DFT results

LaYMn2Fe2P4 (C222) was studied in r2SCAN (remark: without LO-TO splitting), where its top optical phonon equals 436 cm⁻¹. Within HSEsol, LaZrAs (P4/nmm) (remark: without LO-TO splitting) is found to have a top optical phonon of 261 cm⁻¹. Ni2In3 (P-3m1) (+0.8% uniaxial strain along [11-20]) was studied in MACE-MPA-0 (machine-learned potential) (remark: without LO-TO splitting), where its top optical phonon equals 192 cm⁻¹. KAgGeCl<sub>6</sub> (F-43m) was studied in PET-OMat-S (machine-learned potential) (remark: without LO-TO splitting), where its top optical phonon equals 308 cm⁻¹. Within r2SCAN, MgYAuGa (F-43m) (remark: without LO-TO splitting) is found to have a top optical phonon of 211 cm⁻¹. omega-phase zirconium was studied in HSE06 (remark: without LO-TO splitting), where its top optical phonon equals 166 cm⁻¹. Within vdW-DF, LaAg<sub>5</sub> (F-43m) (remark: without LO-TO splitting) is found to have a top optical phonon of 215 cm⁻¹. ZrTiHf<sub>2</sub>O<sub>8</sub> (C222) was studied in r2SCAN (remark: without LO-TO splitting), where its top optical phonon equals 836 cm⁻¹. Within r2SCAN, Ti<sub>6</sub>N (P-31m) ((0001) biaxial strain, ε = +1.5%) (remark: without LO-TO splitting) is found to have a top optical phonon of 544 cm⁻¹. Within PBEsol, Li<sub>2</sub>RuIn (F-43m) (remark: without LO-TO splitting) is found to have a top optical phonon of 393 cm⁻¹. Within HSE06, manganese metasilicate (R-3) ((0001) biaxial strain, ε = -0.8%) (remark: without LO-TO splitting) is found to have a top optical phonon of 809 cm⁻¹. B33 NiTi (-1.5% (001) biaxial strain, out-of-plane dimension fixed) was studied in MACE-MPA-0 (machine-learned potential) (remark: without LO-TO splitting), where its top optical phonon equals 227 cm⁻¹. CoAgTe4 (P2/m) was studied in BEEF-vdW (remark: without LO-TO splitting), where its top optical phonon equals 224 cm⁻¹. Within r2SCAN, Zn<sub>2</sub>Ga<sub>3</sub>ScO<sub>8</sub> (R-3m) (using the Zn<sub>2</sub>Ga<sub>3</sub>AlO<sub>8</sub> cell parameters) (remark: without LO-TO splitting) is found to have a top optical phonon of 744 cm⁻¹. Within optB88-vdW, Z phase (TaCrN) ((001) biaxial strain, ε = +1.5%) (remark: without LO-TO splitting) is found to have a top optical phonon of 575 cm⁻¹. Within MACE-MPA-0 (machine-learned potential), Mg<sub>2</sub>HgSTe<sub>2</sub> (Imm2) (remark: without LO-TO splitting) is found to have a top optical phonon of 286 cm⁻¹. Within HSE06, HfPdAgSn (F-43m) (using the HfPdAgAl cell parameters) (remark: without LO-TO splitting) is found to have a top optical phonon of 164 cm⁻¹. TiW<sub>3</sub>S<sub>5</sub>Te<sub>3</sub> (P3m1) was studied in HSE06+D3(BJ) (remark: without LO-TO splitting), where its top optical phonon equals 453 cm⁻¹. MgHg2ZnTe4 (P-4m2) was studied in HSE06 (remark: without LO-TO splitting), where its top optical phonon equals 271 cm⁻¹. Within PBEsol, AgCd<sub>2</sub>AlTe<sub>4</sub> (I-42m) (pressurized to 1.5 GPa) (remark: without LO-TO splitting) is found to have a top optical phonon of 309 cm⁻¹. Zn<sub>2</sub>Cd<sub>3</sub>SSe<sub>4</sub> (Imm2) was studied in Stillinger-Weber (force field) (remark: without LO-TO splitting), where its top optical phonon equals 365 cm⁻¹. Within EAM (force field), Ta2W2Mo (I4mm) (+2% uniaxial strain along [100]) (remark: without LO-TO splitting) is found to have a top optical phonon of 201 cm⁻¹. PbBrI (R-3m) ((0001) biaxial strain, ε = +2%) was studied in HSE06+D3 (remark: without LO-TO splitting), where its top optical phonon equals 125 cm⁻¹. K3AlP2 (Ibam) (+1.6% biaxial strain in the (001) plane) was studied in PBEsol (remark: without LO-TO splitting), where its top optical phonon equals 368 cm⁻¹. Within PET-OMat-S (machine-learned potential), Ru<sub>2</sub>SiGe<sub>3</sub> (P3m1) (remark: without LO-TO splitting) is found to have a top optical phonon of 288 cm⁻¹. Within r2SCAN, Ti<sub>2</sub>TaW<sub>5</sub> (C2/m) ((001) biaxial strain, ε = +1.5%) (remark: without LO-TO splitting) is found to have a top optical phonon of 294 cm⁻¹. indium vanadate-V was studied in PBEsol (remark: without LO-TO splitting), where its top optical phonon equals 805 cm⁻¹. When InVO4 (Cmcm) is measured, the highest zone-centre phonon is 918 cm⁻¹ (Raman). ScNiF6 (R-3) (at 3 GPa) was studied in PBEsol (remark: doubtful; without LO-TO splitting), where its top optical phonon equals 607 cm⁻¹. Within PBEsol, Hf<sub>2</sub>PdSb<sub>3</sub> (P-4m2) (remark: without LO-TO splitting) is found to have a top optical phonon of 181 cm⁻¹. InGaS<sub>3</sub> (Cmc2<sub>1</sub>) was studied in rVV10 (remark: without LO-TO splitting), where its top optical phonon equals 360 cm⁻¹. Within AM05, alpha-titanium (P6<sub>3</sub>/mmc) (ε_[11-20] = -1%, uniaxial) (remark: without LO-TO splitting) is found to have a top optical phonon of 192 cm⁻¹. Within r2SCAN, Rb<sub>5</sub>BrI<sub>4</sub> (I4/mmm) (remark: without LO-TO splitting) is found to have a top optical phonon of 100 cm⁻¹.